Calculations on Zn2PN3 (space group Cmc21) (on the r2SCAN structure) with G₀W₀@r2SCAN yield a theoretical least direct gap of 5.24 eV.

Calculations on perovskite ScNdO₃ (on the r2SCAN structure) with LC-ωPBE (remark: 4f levels left out) yield a theoretical least direct gap of 11.71 eV. In experiments on ScNdO3 (Pnma), the band gap is 5.52 eV (film, ellipsometry).

With PBE0, we obtain for CoSb3 (space group Im-3) (on the r2SCAN structure) a theoretical least direct gap of 1.34 eV. Measurements on CoSb3 (Im-3) find a band gap of 0.03 eV (skutterudite, ultraviolet photoemission spectroscopy).

With B3LYP, we obtain for monoclinic CuCdSe₂O₆ (space group P2₁/c) (on the r2SCAN structure) a theoretical least direct gap of 3.96 eV.

Calculations on BeAl2O4 (space group Pnma) with revTPSS yield a theoretical least direct gap of 6.36 eV. Experimentally, it has a band gap of 9.0 eV (single crystal, 300 K, estimate from VUV reflection and luminescence excitation spectra).

With LAK, we obtain for NaGe3P3 (space group Pmc21) (on the r2SCAN structure) a theoretical least direct gap of 1.93 eV.

Calculations on tetragonal scheelite BiVO4 (space group I41/a) with r2SCAN+rVV10 yield a theoretical least direct gap of 2.44 eV.

Calculations on hexagonal GaInO₃ (space group P6₃/mmc) with PBE0 yield a theoretical least direct gap of 4.23 eV. When GaInO3 (β-Ga2O3 type, C2/m) is measured, the band gap is 3.3 eV (approximate).

Calculations on SbSeI (space group Pnma) with PBE0 yield a theoretical least direct gap of 2.75 eV.

Calculations on kesterite-type ZnCu₂GeSe₄ with MS2 yield a theoretical least direct gap of 0.24 eV. In experiments on it, the band gap is 1.38 eV (powder, diffuse reflectance).

Calculations on cubic Li₂O (space group Fm-3m) (on the r2SCAN structure) with HSE06 yield a theoretical least direct gap of 7.16 eV.

With DD-RSH-CAM with spin-orbit coupling, we obtain for orthorhombic Pb₄V₂O₂₁Se₆ (space group Fdd2) (on the HSE06 structure) a theoretical least direct gap of 5.22 eV.

Calculations on CdI2-type MnI₂ with revPBE+D3 (remark: D3 may have made this false) yield a theoretical least direct gap of 1.58 eV. When MnI2 (P-3m1) is measured, the band gap is 4.4 eV (film, 1 layer, scanning tunnelling microscopy and spectroscopy).

With optB88-vdW, we obtain for monoclinic CuP₂ (space group P2₁/c) a theoretical least direct gap of 0.90 eV.

With PBE0, we obtain for orthorhombic VNa₃B₆O₁₃ (space group P2₁2₁2₁) (on the r2SCAN structure) (remark: it relaxed far from the starting structure) a theoretical least direct gap of 5.95 eV.

With r2SCAN, we obtain for calcite-type GaBO₃ (space group R-3c) a theoretical least direct gap of 4.95 eV.

With mBJ, we obtain for orthorhombic In₄Ba₅Te₄S₇ (space group Imm2) (on the r2SCAN+rVV10 structure) a theoretical least direct gap of 1.96 eV. In experiments on it, the band gap is 2.13 eV (optical absorption edge).

Calculations on Ba3V2O8 (space group R-3m) with r2SCAN yield a theoretical least direct gap of 4.30 eV. When Ba3V2O8 (R-3m) is measured, the optical gap is 4.0 eV (rhombohedral, fundamental absorption boundary, optical absorption).

Calculations on orthorhombic VAg₂I₃O₁₁ (space group Pbca) (on the r2SCAN+rVV10 structure) with G₀W₀@r2SCAN, plus r2SCAN's shift by spin-orbit coupling yield a theoretical least direct gap of 2.41 eV.

With SCAN, we obtain for Sr3Cu2Sc2O5S2 (space group I4/mmm) a theoretical least direct gap of 2.22 eV. Measurements on it find a band gap of 3.3 eV (polycrystal, 295 K, diffuse reflectance).

With HSEsol, we obtain for MnAl2O4 spinel (space group Fd-3m) a theoretical least direct gap of 4.60 eV.

Calculations on HfPtSn (space group F-43m) with r2SCAN+D3 yield a theoretical least direct gap of 2.19 eV.

Calculations on Na3AlF6 (space group P21/c) with optB86b-vdW yield a theoretical least direct gap of 7.04 eV.

With HISS, we obtain for tetragonal CuBaSF (space group P4/nmm) (on the r2SCAN structure) a theoretical least direct gap of 3.21 eV. Measurements on CuBaSF (P4/nmm) find a band gap of 3.2 eV (P4/nmm, 298 K, bulk, undoped).

Calculations on monoclinic Hg₃Bi₂S₂Cl₈ (space group C2/m) (on the r2SCAN+rVV10 structure) with G₀W₀@r2SCAN yield a theoretical least direct gap of 4.73 eV. In the lab, it shows a band gap of 3.26 eV (optical measurement).

With CAM-B3LYP, we obtain for bismuthinite (Bi₂S₃) (space group Pnma) (on the r2SCAN+rVV10 structure) a theoretical least direct gap of 4.39 eV. In the lab, Bi2S3 (Pnma) shows a smallest direct gap of 1.7 eV (electrodeposited film).

With an optimally tuned hybrid with spin-orbit coupling, we obtain for Ba3MgTa2O9 (space group P-3m1) (on the r2SCAN structure) a theoretical least direct gap of 5.60 eV.

Calculations on triclinic K₂B₄O₇ (space group P-1) with optB86b-vdW yield a theoretical least direct gap of 4.99 eV.

With G₀W₀@r2SCAN, we obtain for Ag2PdO2 (space group Immm) (on the r2SCAN structure) a theoretical least direct gap of 1.70 eV.

With optB88-vdW, we obtain for ottemannite Sn₂S₃ a theoretical least direct gap of 0.63 eV.

Calculations on dimorphite (As₄S₃) with optB86b-vdW yield a theoretical least direct gap of 1.75 eV.

With LAK, we obtain for MnGeP2 (space group I-42d) (on the r2SCAN structure) a theoretical least direct gap of 1.72 eV.